| crystal | symmetry | expt. | theory | result |
|---|---|---|---|---|
| ScV3O9 | C2/c | - | DFT (r2SCAN) | electron effective mass along the b axis 1.6 m0; effective electron mass at 2° to the c direction 1.7 m0; effective mass of electrons at an angle of 2° to the normal of the (100) plane 3.7 m0 |
| cesium rubidium zirconium chloride CsRbZrCl₆ | P3̄1c, #163 | - | r2SCAN+rVV10 | me* (∥ ab) 22 m0; c-axis electron effective mass 15 m0 |
| collinsite (Ca₂Mg(PO₄)₂·2H₂O) | - | - | DFT (r2SCAN) | electron effective mass at 10° from [110] 0.47 m0; electron effective mass at 10° from the normal to the ab plane 0.48 m0; electron effective mass at 5° from [11̄0] 0.55 m0 |
| CuInSe2 | I-42m | CuInSe2 (I-42d): electron mass = 0.09 m_e (approximate); CuInSe2 (chalcopyrite, I-42d): electron mass = 0.09 m_e | r2SCAN+rVV10 | me* (∥ ab) 0.26 m0; c-axis electron effective mass 0.29 m0 |
| rubidium cobalt oxide Rb₈Co₃O₈ | C2/m, #12 | - | r2SCAN+U | electron effective mass along the b axis 22 m0 |
| cesium rubidium platinum sulfide CsRbPtS₂ | Imm2, #44 | - | r2SCAN+rVV10 | effective mass of electrons along the crystallographic a axis 0.55 m0; electron effective mass along the b axis 1.5 m0; c-axis electron effective mass 6.3 m0 |
| potassium lithium neptunium chloride KLiNpCl₆ | P3̄1c, #163 | - | r2SCAN+rVV10 | me* (∥ ab) 40 m0 |
| KUSi₂O₇ | P4/mbm, #127 | - | r2SCAN+U | me* (∥ ab) 28 m0; c-axis electron effective mass 1.5 m0 |
| Cs₂NaBP₂ | C2/m, #12 | - | r2SCAN+rVV10 | electron effective mass at 6° from [101̄] 0.37 m0; electron effective mass at 6° from [101] 0.66 m0; electron effective mass along the b axis 0.96 m0 |
| Zn2VO(PO4)2 | I4cm | - | r2SCAN+U | me* (∥ ab) 19 m0; c-axis electron effective mass 16 m0 |
| Ge2VBr6 | C2/m | - | r2SCAN+U+rVV10 | electron effective mass along the b axis 0.36 m0; electron effective mass at 28° from [101] 0.59 m0; electron effective mass at 13° from [101̄] 4.9 m0 |
| bismuth scandium selenide Bi₃ScSe₆ | P2₁/m, #11 | - | r2SCAN+rVV10 | electron effective mass in a direction tilted 3 degrees from the a axis 0.23 m0; electron effective mass along the b axis 0.97 m0; electron effective mass at 3° from the normal to the ab plane 1.7 m0 |
| manganese hafnium tin oxide MnHfSnO₆ | P4₂nm, #102 | - | r2SCAN+U | me* (∥ ab) 0.87 m0; c-axis electron effective mass 4.4 m0 |
| KSO₂Br | Pmmn, #59 | - | r2SCAN+rVV10 | effective mass of electrons along the crystallographic a axis 0.28 m0; electron effective mass along the b axis 7.5 m0 |
| BaTcO₄I | C2/m, #12 | - | r2SCAN+rVV10 | effective electron mass at 2° to the c direction 3.0 m0; electron effective mass along the b axis 13 m0; effective mass of electrons at an angle of 2° to the normal of the (100) plane 28 m0 |
| zinc chromate(VI) | Cmcm, #63 | - | DFT (r2SCAN) | electron effective mass along the b axis 1.5 m0; c-axis electron effective mass 2.2 m0; effective mass of electrons along the crystallographic a axis 5.7 m0 |
| PuBrCl₂ | Cc, #9 | - | r2SCAN+rVV10 | effective electron mass at 9° to the c direction 5.2 m0; electron effective mass along the b axis 14 m0; effective mass of electrons at an angle of 9° to the normal of the (100) plane 27 m0 |
| K₂BaGeO₄ | I4̄, #82 | - | DFT (r2SCAN) | me* (∥ ab) 0.46 m0; c-axis electron effective mass 0.43 m0 |
| SiI₂Br | C2/m, #12 | - | r2SCAN+rVV10 | effective mass of electrons at an angle of 4° to the normal of the (100) plane 0.67 m0; electron effective mass along the b axis 0.76 m0; effective electron mass at 4° to the c direction 1.6 m0 |
| silver nickel chromium fluoride AgNiCrF₆ | P3̄1c, #163 | - | r2SCAN+U | me* (∥ ab) 3.9 m0; c-axis electron effective mass 2.5 m0 |
| NdAl3(BO3)4 | C2/c | - | DFT (r2SCAN) | effective electron mass at 3° to the c direction 0.95 m0; electron effective mass along the b axis 3.0 m0; effective mass of electrons at an angle of 3° to the normal of the (100) plane 7.7 m0 |
| iron gallium fluoride FeGaF₅ | Immm, #71 | - | r2SCAN+U | effective mass of electrons along the crystallographic a axis 0.48 m0; electron effective mass along the b axis 0.50 m0; c-axis electron effective mass 0.57 m0 |
| RbTcF8 | P4/nmm | - | DFT (r2SCAN) | c-axis electron effective mass 3.6 m0 |
| ThMnPN | P4/nmm, #129 | - | DFT (r2SCAN) | me* (∥ ab) 2.4 m0; c-axis electron effective mass 3.1 m0 |